DFT results

GGA-PBE predicts that a Ni dopant on an Ir site (Ni_Ir) in cubic Laves phase SrIr2 (1 in 16) has an a of 7.736 Å, a mean distance between the dopant and its 6 nearest neighbours of 2.733 Å and a change in cell volume per atom of -0.580 %.

GGA-PBEsol predicts that Mn substituting for Ti in C54 TiSi2 in Fddd (1 in 12) has an a of 4.726 Å, a cell length b of 8.130 Å, a unit cell dimension c of 8.470 Å, a mean distance between the dopant and its 10 nearest neighbours of 2.605 Å and a change in cell volume per atom of -1.655 %.

GGA-PBE gives C15 ZrV2 in Fd-3m, cubic an a of 7.353 Å. In the lab, ZrV2 (Fd-3m) shows a = 7.439 Å (C15).

GGA-PBE predicts that substitutional Ag (Ag_Au) in face-centered cubic gold (1 in 27) has an a of 4.154 Å, a mean distance between the dopant and its 12 nearest neighbours of 2.930 Å and a change in cell volume per atom of -0.081 %.

PBE+D3(BJ) predicts that a P dopant on a Se site (P_Se) in As1 Bi1 Se1 Te2 in R3m, rhombohedral (14.3% P) has an a of 4.099 Å, a unit cell dimension c of 28.76 Å, a mean distance between the dopant and its 6 nearest neighbours of 2.813 Å and a change in cell volume per atom of -1.151 %.

GGA-PBE predicts that a C dopant on a N site (C_N) (next to 3 Si) in ordered Ge1.5Si1.5N4 in P-6, hexagonal (1 in 16) has an a of 7.956 Å, a unit cell dimension c of 3.013 Å, a mean distance between the dopant and its 3 nearest neighbours of 1.834 Å and a change in cell volume per atom of 1.514 %.

GGA-PBEsol gives Co1 Ni1 Pd1 in P-3m1, trigonal an a of 2.586 Å and a unit cell dimension c of 12.42 Å.

r2SCAN meta-GGA gives ordered In0.5Sc0.5N in Cm, monoclinic an a of 12.53 Å, a cell length b of 3.551 Å and a unit cell dimension c of 8.254 Å.

GGA-PBEsol predicts that an Al dopant on a Sn site (Al_Sn) in Cu2ZnSnS4 (copper zinc tin sulphide) in I-42m, tetragonal (1 in 4) has an a of 5.337 Å, a unit cell dimension c of 10.76 Å, a mean distance between the dopant and its 4 nearest neighbours of 2.283 Å and a change in cell volume per atom of -1.786 %.

r2SCAN meta-GGA gives GeSiO4 in C2221 an a of 7.034 Å, a cell length b of 7.042 Å and a unit cell dimension c of 6.940 Å.

GGA-PBE gives Ge1 Sc2 Se1 Te3 in Imm2, orthorhombic an a of 5.799 Å, a cell length b of 5.878 Å, a unit cell dimension c of 11.46 Å, a theoretical density of 5.306 g/cm^3, a mean nearest-neighbor separation of 2.780 Å and a minimum interatomic distance of 2.586 Å.

GGA-PBE predicts that pyrite-type MgTe2 in Pa-3 has an a of 7.105 Å, a theoretical density of 5.175 g/cm^3, a mean nearest-neighbor separation of 2.852 Å and a minimum interatomic distance of 2.790 Å. As measured, MgTe2 (Pa-3) has a = 7.025 Å (diffraction).

GGA-PBE predicts that Cd6 S3 Se1 Te2 in P31m, trigonal has an a of 7.591 Å and a unit cell dimension c of 7.176 Å.

GGA-PBEsol predicts that an As dopant on an O site (As_O) (site 2 of 3) in Ba3 O7 Zr2 in I4/mmm, tetragonal (14.3% As) has an a of 4.227 Å, a unit cell dimension c of 24.08 Å, a mean distance between the dopant and its 2 nearest neighbours of 2.822 Å and a change in cell volume per atom of 13.71 %.

r2SCAN meta-GGA predicts that Ir substituting for Ru in RuNiSi2 in P21 (12.5% Ir) has an a of 4.558 Å, a cell length b of 4.617 Å, a unit cell dimension c of 4.568 Å, a mean distance between the dopant and its 13 nearest neighbours of 2.647 Å and a change in cell volume per atom of 0.169 %.

r2SCAN meta-GGA gives a Hf dopant on a Zr site (Hf_Zr) in C1 N1 Ti1 Zr1 in R3m, rhombohedral (1 in 7) an a of 3.166 Å, a unit cell dimension c of 15.48 Å, a mean distance between the dopant and its 6 nearest neighbours of 2.258 Å and a change in cell volume per atom of -0.343 %.